Computed values

PBE+D3(BJ) predicts that PtTe (R-3m) (+3% uniaxial strain along [1-100]) has a c lattice constant of 19.44 Å, a ρ of 11.94 g/cm^3, a ⟨dNN⟩ of 2.612 Å, a distance from tellurium to the closest atom in its first coordination shell of 2.612 Å, a maximum first-shell bond length around tellurium of 2.614 Å and a strain averaged over the two transverse directions of -1.210 %. Experimentally, unstrained PtTe (R-3m) has a = 3.958, c = 19.819 Å (295 K, powder X-ray diffraction).
GGA-PBEsol predicts that NbTaLi₂O₆ (R3) (+2.25% (10-10) biaxial strain) has a c lattice constant of 14.51 Å, a ρ of 5.577 g/cm^3, a ⟨dNN⟩ of 1.948 Å, a distance from tantalum to the closest atom in its first coordination shell of 1.906 Å, a maximum first-shell bond length around tantalum of 2.111 Å and a strain along the (10-10) plane normal of -1.329 %.
GGA-PBEsol gives Lu₃Si₂F (P-4m2) (remark: doubtful) a c lattice constant of 9.452 Å.
GGA-PBE gives NbLiTeO₆ (R3) (remark: doubtful) a c lattice constant of 13.60 Å.
GGA-PBEsol gives gamma titanium aluminide (+1% uniaxial strain parallel to [100]) a c lattice constant of 4.023 Å, a ρ of 3.917 g/cm^3, a ⟨dNN⟩ of 2.793 Å, a distance from aluminum to the closest atom in its first coordination shell of 2.793 Å, a maximum first-shell bond length around aluminum of 2.827 Å and a strain averaged over the two transverse directions of -0.273 %. Measurements on TiAl (tetragonal P4/mmm) find a = 2.826, c = 4.074 Å (phase in multiphase Dy-doped Ti-Al alloy, XRD Rietveld refinement). Measurements on unstrained TiAl (γ, tetragonal, P4/mmm) find a density of 3.84 g/cm³.
PBE+D3(BJ) gives Cd₂Cl₃Br (P3m1) (remark: doubtful) a c lattice constant of 11.90 Å.
GGA-PBEsol gives rhombohedral double perovskite BiBa₂SbO₆ (+1.6% (10-10) biaxial strain) a c lattice constant of 14.86 Å, a ρ of 7.415 g/cm^3, a ⟨dNN⟩ of 2.182 Å, a distance from bismuth to the closest atom in its first coordination shell of 2.312 Å, a maximum first-shell bond length around bismuth of 2.334 Å and a strain along the (10-10) plane normal of -2.162 %. In the lab, unstrained BiBa2SbO6 (R-3) shows a = 6.059, c = 14.781 Å (diffraction).
GGA-PBEsol gives mercurous chloride (HgCl) (I4₁/amd) (remark: doubtful) a c lattice constant of 9.654 Å.
GGA-PBE gives Ruddlesden-Popper Sr2HfO4 (I4/mmm) (+1% uniaxial strain along [100]) a c lattice constant of 12.79 Å, a ρ of 6.348 g/cm^3, a ⟨dNN⟩ of 2.173 Å, a distance from oxygen to the closest atom in its first coordination shell of 2.055 Å, a maximum first-shell bond length around oxygen of 2.098 Å and a strain averaged over the two transverse directions of -0.186 %.
GGA-PBEsol predicts that GaAlNP (P3m1) (-2% biaxial strain in the (10-10) plane) has a c lattice constant of 5.700 Å, a ρ of 3.897 g/cm^3, a ⟨dNN⟩ of 2.014 Å, a distance from aluminum to the closest atom in its first coordination shell of 1.869 Å, a maximum first-shell bond length around aluminum of 1.869 Å and a strain along the (10-10) plane normal of 1.848 %.
GGA-PBEsol gives AlGaP₂ (P-4m2) (+3% uniaxial strain parallel to [100]) a c lattice constant of 5.373 Å, a ρ of 3.200 g/cm^3, a ⟨dNN⟩ of 2.364 Å, a distance from phosphorus to the closest atom in its first coordination shell of 2.363 Å, a maximum first-shell bond length around phosphorus of 2.385 Å and a strain averaged over the two transverse directions of -0.744 %.
GGA-PBEsol predicts that PdSrO₂ (P4/mmm) (-1% (100) biaxial strain) has a c lattice constant of 3.356 Å, a ρ of 6.864 g/cm^3, a ⟨dNN⟩ of 2.163 Å, a distance from oxygen to the closest atom in its first coordination shell of 2.002 Å, a maximum first-shell bond length around oxygen of 2.035 Å and a strain along the (100) plane normal of 0.656 %.
rVV10 predicts that graphite (carbon) (P6₃/mmc) (remark: doubtful) has a c lattice constant of 6.733 Å. When it is measured, a = 2.46, c = 6.69 Å (graphite, 293 K).
GGA-PBEsol predicts that Co₃Ru₃Nb₂ (P-4m2) (-0.5% uniaxial strain parallel to [100]) has a c lattice constant of 7.422 Å, a ρ of 10.68 g/cm^3, a ⟨dNN⟩ of 2.607 Å, a distance from niobium to the closest atom in its first coordination shell of 2.595 Å, a maximum first-shell bond length around niobium of 2.672 Å and a strain averaged over the two transverse directions of 0.193 %.
GGA-PBEsol gives LaSmSb₂Te₂ (P4mm) (+1.5% (100) biaxial strain) a c lattice constant of 9.440 Å, a ρ of 7.336 g/cm^3, a ⟨dNN⟩ of 3.149 Å, a distance from lanthanum to the closest atom in its first coordination shell of 3.201 Å, a maximum first-shell bond length around lanthanum of 3.445 Å and a strain along the (100) plane normal of -1.196 %.
GGA-PBE gives ilmenite-type zinc metatitanate (+1.6% uniaxial strain parallel to [11-20]) a c lattice constant of 14.02 Å, a ρ of 5.003 g/cm^3, a ⟨dNN⟩ of 1.916 Å, a distance from zinc to the closest atom in its first coordination shell of 2.033 Å, a maximum first-shell bond length around zinc of 2.324 Å and a strain averaged over the two transverse directions of -0.514 %. Measurements on unstrained ZnTiO3 (R-3) find a density of 5.12 g/cm³ (298 K). Measurements on unstrained ZnTiO3 (ilmenite, R-3) find a = 5.08, c = 13.933 Å.